We ran HSE06 on AlGaSb2 (P3m1) (uniaxially strained by +2% along [0001]) and found that its lattice constant a is 4.326 Å, its lattice constant c is 7.289 Å, its density is 4.781 g/cm³, its mean distance to the nearest neighbour is 2.668 Å, its shortest distance from Al to its first shell of neighbours is 2.669 Å and its longest distance from Al to its first shell of neighbours is 2.716 Å.
When AgSr2Zn (Amm2) is calculated with r²SCAN, the lattice constant a is 4.579 Å, the lattice constant b is 4.613 Å, the lattice constant c is 11.99 Å, the density is 4.569 g/cm³ and the mean distance to the nearest neighbour is 3.035 Å.
When Cu3Ta (P4/mmm) is calculated with PBEsol, the lattice constant a is 2.712 Å, the lattice constant c is 7.057 Å, the density is 11.89 g/cm³ and the mean distance to the nearest neighbour is 2.541 Å.
We ran r²SCAN on CoO2Pt delafossite (ε_biax = +2.4% in the (0001) plane) and found that its lattice constant a is 2.891 Å, its lattice constant c is 17.60 Å, its density is 11.18 g/cm³, its mean distance to the nearest neighbour is 1.935 Å, its shortest distance from Co to its first shell of neighbours is 1.915 Å and its longest distance from Co to its first shell of neighbours is 1.915 Å. In the lab, unstrained CoO2Pt (delafossite, R-3m) shows a = 2.82, c = 17.8 Å.
When indium orthotantalate (Cmmm) (ε_biax = +1.5% in the (001) plane) is calculated with HSE06, the lattice constant a is 6.848 Å, the lattice constant b is 7.103 Å, the lattice constant c is 3.114 Å, the density is 7.888 g/cm³, the mean distance to the nearest neighbour is 2.012 Å and the shortest distance from In to its first shell of neighbours is 2.127 Å.
We ran HSE06+D3 on OsO4 (I-42m) (at 6 GPa) and found that its lattice constant a is 4.137 Å and its density is 6.383 g/cm³. Measurements on OsO4 (C2/c) at ambient pressure find a density of 4.91 g/cm³ (295 K).
When MgHg2Te3 (Imm2) (at 4 GPa) is calculated with HSE06, the lattice constant a is 4.519 Å, the lattice constant b is 13.46 Å, the lattice constant c is 6.310 Å, the density is 6.993 g/cm³, the mean distance to the nearest neighbour is 2.729 Å and the shortest distance from Hg to its first shell of neighbours is 2.763 Å.
We ran PBEsol on Cd2Br3Cl3 (C2) and found that its lattice constant a is 12.03 Å, its lattice constant b is 6.221 Å, its lattice constant c is 9.172 Å, its density is 3.356 g/cm³, its mean distance to the nearest neighbour is 2.473 Å and its β of the conventional cell is 124.6 °.
When BiSb2ScSe2Te4 (Pm) (ε_biax = +1.5% in the (010) plane) is calculated with r2SCAN+D3(BJ), the lattice constant a is 7.435 Å, the lattice constant b is 4.129 Å, the lattice constant c is 10.62 Å, the density is 6.117 g/cm³, the mean distance to the nearest neighbour is 2.854 Å and the shortest distance from Bi to its first shell of neighbours is 2.973 Å.
We ran r2SCAN+rVV10 on tin monophosphide (C2/m) and found that its lattice constant a is 16.04 Å, its lattice constant b is 3.937 Å, its lattice constant c is 9.755 Å, its density is 4.884 g/cm³, its mean distance to the nearest neighbour is 2.549 Å and its β of the conventional cell is 97.47 °. When SnP (GeP type, tetragonal, I4mm) is measured, the density is 5.68 g/cm³ (high-pressure phase quenched to ambient, powder X-ray diffraction).
We ran r²SCAN on aluminium antimonate (P2/c) and found that its lattice constant a is 4.463 Å, its lattice constant b is 5.453 Å, its lattice constant c is 4.928 Å, its density is 5.892 g/cm³, its mean distance to the nearest neighbour is 1.910 Å and its β of the conventional cell is 90.21 °.
When ditantalum pentoxide (Cmmm) (under 9 GPa) is calculated with HSE06, the lattice constant a is 3.786 Å, the lattice constant b is 12.86 Å, the lattice constant c is 3.813 Å, the density is 7.904 g/cm³, the mean distance to the nearest neighbour is 1.909 Å and the shortest distance from Ta to its first shell of neighbours is 1.876 Å. Experimentally, Ta2O5 (phase not stated) at ambient pressure has a density of 8.2 g/cm³ (given as specific gravity).